When monoclinic C7H8N4Te (No. 4) ((010) biaxial strain, ε = -3%) is calculated with HISS, the calculated energy band gap is 2.59 eV.

We ran HSE06 on cubic Ti7FeN2 (titanium iron nitride) (No. 225) (remark: not the ground state; doubtful) and found that its speed of sound (longitudinal, polycrystalline) is 7.272 km s⁻¹, its transverse acoustic velocity vT in polycrystalline form is 3.709 km s⁻¹ and its ΘD (elastic) is 514.2 K.

When polar orthorhombic ZrO2 is calculated with HSE06, the cell length a is 5.269 Å, the b is 5.061 Å, the c-axis lattice parameter is 5.086 Å, the ρ_calc is 6.035 g/cm³, the average nearest-neighbor distance is 2.066 Å and the shortest Zr–neighbor distance in the first coordination shell is 2.036 Å. In experiments on it, a = 5.26, b = 5.068, c = 5.077 Å (diffraction, on the paper's own axes). In experiments on ZrO2 (monoclinic, P21/c), the density is 5.89 g/cm³ (298 K).

We ran HSEsol on Au3Cu2 (P-3m1) (+3.6% uniaxial strain along [11-20]) and found that its calculated energy band gap is 0.00 eV.

We ran MS-B86bl on hexagonal intermetallic CePt2Zn3 (No. 191) and found that its calculated energy band gap is 0.00 eV.

When rhombohedral Al2Zn3S5Se (No. 146) (+3% (0001) biaxial strain, out-of-plane dimension fixed) is calculated with revPBE0, the calculated energy band gap is 3.85 eV.

When cubic Ag15P4S16Cl3 (No. 220) ((110) biaxial strain, ε = -1.5%) is calculated with r2SCAN (remark: doubtful: the cells may differ in a second way, such as a distortion that only some of them made, so their differences needn't come from the stated change), the calculated energy band gap is 1.75 eV.

When Sc2OsPd (P4/mmm) is calculated with PET-OMat-S (machine-learned potential), the compression modulus is 127 GPa.

When trigonal Ga2In4Se5S (No. 156) is calculated with rev-vdW-DF2 (remark: doubtful: the gap is so narrow that the bands may be inverted), the me* is 0.06 m0.

When a two-dimensional crystal of ordered NaBr0.5I0.5 is calculated with HSEsol (remark: doubtful), the electron affinity (EA) is 1.86 eV.

When In3N2As (I-4m2) is calculated with PBEsol, the compression modulus is 97 GPa.

We ran PBEsol on MnFe3Ni12 (P4/mmm) and found that its ρ_calc is 9.014 g/cm³, its average nearest-neighbor distance is 2.459 Å, its cell length a is 3.495 Å, its c-axis lattice parameter is 13.97 Å and its ⟨d⟩ from the Fe site to its 12 NNs is 2.466 Å.

We ran HSE06 on trigonal AlSiO3 (No. 162) (+1.5% (0001) biaxial strain, out-of-plane dimension fixed) and found that its calculated energy band gap is 6.71 eV.

We ran PBEsol on Ti3Co2Cu2 (I4/mmm) (at 3 GPa) and found that its cell length a is 2.964 Å, its c-axis lattice parameter is 20.14 Å, its ρ_calc is 7.294 g/cm³, its average nearest-neighbor distance is 2.510 Å, its shortest Co–neighbor distance in the first coordination shell is 2.486 Å and its longest center-to-vertex distance in the Co coordination polyhedron is 2.964 Å.

When orthorhombic Ti4N3 (titanium nitride) (No. 65) is calculated with PET-MAD-S 1.6 (machine-learned potential), the lowest q = 0 optical phonon frequency ν_opt (minus sign if imaginary) is 215.0 cm-1.

When hexagonal ordered Zr0.125Ti0.875S (No. 187) is calculated with r2SCAN, the ρ_calc is 4.636 g/cm³, the average nearest-neighbor distance is 2.486 Å, the cell length a is 6.592 Å, the c-axis lattice parameter is 6.499 Å and the ⟨d⟩ from the Zr site to its 6 NNs is 2.553 Å.